formula	symmetry	case	functional	remark	ω_max(Γ) [cm-1]	measured
wurtzite GaN	#186	(112̄0) in-plane biaxial strain of +3%, no out-of-plane cell relaxation	PBE+D3	without LO-TO splitting	610	unstrained GaN (P63mc): highest zone-centre phonon 692 cm⁻¹ (300 K, inelastic x-ray scattering)